Nb4MnRu (#59)
functional: DFT (PBEsol)
atomic volume: 16 Å³ per atom

CaZnIn (#12)
functional: PET-OMAD-S (machine-learned potential)
atomic volume: 23 Å³ per atom

WAlO4 (#12), +2.4% (001) biaxial strain
functional: DFT (PBEsol)
atomic volume: 10 Å³ per atom
measured: unstrained WAlO4 (C2/m): volume 9.78 Å³/atom (diffraction)

YFe4Cu3O12 (Im-3), spins parallel
functional: DFT (r2SCAN)
remark: doubtful
atomic volume: 10 Å³ per atom
measured: YFe4Cu3O12 (Im-3): volume 9.76 Å³/atom (300 K, diffraction)

C14H4S12 (#2)
functional: r2SCAN+D3(BJ)
atomic volume: 15 Å³ per atom
measured: volume 15.67 Å³/atom (292 K, diffraction)

Li4Sr4As3P (#6), at 3 GPa
functional: BEEF-vdW
atomic volume: 22 Å³ per atom

RbFeCl3 (Pm-3m)
functional: DFT (PBEsol)
atomic volume: 23 Å³ per atom

NaAuSe (#63)
functional: hybrid DFT (HSE06)
atomic volume: 26 Å³ per atom